Formula	Space group	Case	Theory	Remark	Result	experiment
CuHf3Mg2	No. 123	-	HSE06	-	mean density of states in a window of roughly ±0.2 eV centred on E_F 0.805 states/eV per atom	-
ZnCdMg2Se4	No. 121	-	PBEsol	-	lowest optical phonon frequency at Γ (imaginary shown as negative) 59.53 cm-1; mean electronic dielectric constant ε_∞ 5.984; mean phonon thermal conductivity κ_ph at a temperature of 300 K 6.466 W m⁻¹ K⁻¹; in-plane (⊥ c) lattice thermal conductivity at 300 K 6.864 W m⁻¹ K⁻¹; isotropic average of the lattice thermal conductivity tensor at 300 K in the absence of isotopic disorder 6.663 W m⁻¹ K⁻¹; direction-averaged n(0) 2.446	-
Al2Ni3AuTi2	No. 115	-	MACE-MPA-0 (machine-learned potential)	-	shear modulus (VRH average) 46.23 GPa; VRH Young's modulus 126.1 GPa; c11 211.3 GPa; c12 98.19 GPa; c13 147.9 GPa; c33 184.9 GPa	-
SbNbO4	No. 36	-	HSE06	-	volume 14.0 Å^3/atom	SbNbO4 (Pna21): volume = 13.47 Å³/atom (diffraction)
NiAs-type chromium(II) selenide	-	-	RPA@PBEsol	not the ground state; doubtful: it includes the strain energy of another functional's geometry	heat of formation -0.49 eV per atom	-
InCuPd2	No. 123	-	r2SCAN	-	phonon-induced electrical resistivity parallel to the basal plane at 300 K 9.804 μΩ cm; phonon resistivity ρ_ph parallel to c at T = 300 K 5.596 μΩ cm; e-ph coupling constant 0.166; average distance an electron travels between collisions at 300 K 23.75 nm	-
Hg4MgSe3Te2	No. 160	-	PBEsol	-	shear modulus (VRH average) 13.25 GPa; VRH Young's modulus 36.20 GPa; c11 69.11 GPa; c12 37.88 GPa; c13 30.70 GPa; c33 69.43 GPa	-
germanium dioxide	No. 141	-	mTASK	-	theoretical energy band gap 4.29 eV	GeO2 (amorphous): optical gap = 5.6 eV (absorption edge, fused glass)
VW	Cmme	-	LAK	-	mean density of states in a window of roughly ±0.2 eV centred on E_F 0.780 states/eV per atom; ⟨v_F⟩ 4.658 10⁵ m/s	-
Al2BaSe4	No. 97	-	PBEsol	-	θ_D from elastic constants 227.5 K	-
SnCaBa2S4	No. 10	-	PET-MAD-S 1.6 (machine-learned potential)	-	shear modulus (VRH average) 29.89 GPa; VRH Young's modulus 74.59 GPa; highest Gamma-point phonon wavenumber of the calculated cell 243.8 cm-1; Poisson's ratio ν_H in the Hill approximation 0.248; polycrystalline longitudinal elastic wave velocity v_l 4.653 km/s; v_t (polycrystal) 2.695 km/s	-
scandium aluminate	No. 221	-	PBEsol	-	theoretical energy band gap 1.45 eV	-
RuLuNaH6	No. 216	-	r2SCAN+SOC	-	volume 9.1 Å^3/atom	-
lautite (CuAsS)	-	-	r2SCAN	-	lattice constant a 11.34 Å; cell length b 3.770 Å; lattice parameter c 5.408 Å; calculated density 4.898 g/cm^3; mean distance to the closest neighbouring atom 2.271 Å	a = 11.356, b = 3.754, c = 5.453 Å (diffraction, on the paper's own axes); CuAsS (lautite, Pna21): density = 4.9 g/cm³ (measured)
AgZr2Lu2	No. 139	cell parameters taken from Sc2Zr2Ag	r2SCAN	-	mean density of states in a window of roughly ±0.2 eV centred on E_F 1.089 states/eV per atom	-
LiCa2AgBr6	R3	-	PBEsol0+SOC	-	theoretical energy band gap 5.16 eV	-
Ga2BAs2Sb	Imm2	-	revTPSS	-	theoretical energy band gap 0.65 eV	-
Cu5ZrP	No. 123	-	PET-MAD-S 1.6 (machine-learned potential)	-	compression modulus 119 GPa	-
Ga4HgSb4Te	No. 160	under uniaxial strain of +1% in the [11-20] direction	r2SCAN	-	average lateral strain -0.236 %	-
AlCu2Ni2	No. 139	-	r2SCAN	-	theoretical energy band gap 0.00 eV	-
cesium hexafluorogermanate	No. 225	-	r2SCAN	-	volume 20.0 Å^3/atom	volume = 20.18 Å³/atom (diffraction)
Au2Cs3Br	No. 71	-	PBEsol	without LO-TO splitting	ω_max(Γ) 78 cm-1	-
TlAgSe	No. 62	ε_biax = -2.4% in the (010) plane, all other strains zero	HSE06	-	theoretical lowest direct bandgap 1.167 eV; strain energy E_s 8.075 meV/atom; half-trace of the in-plane stress tensor (compression negative) -2.317 GPa	-
In6GaP4As3	R3m	-	PBEsol	-	volume 25.8 Å^3/atom	-